{"formula": "RbLaS2", "sg": "#166", "experiment": "volume = 30.54 Å³/atom (293 K, diffraction)", "xc": "r²SCAN", "cell volume per atom [Å3/atom]": 30.8}
{"formula": "Ga2InP2As", "sg": "#44", "xc": "PET-OMat-S (machine-learned potential)", "remark": "without LO-TO splitting", "highest optical phonon frequency at Γ [cm^-1]": 348}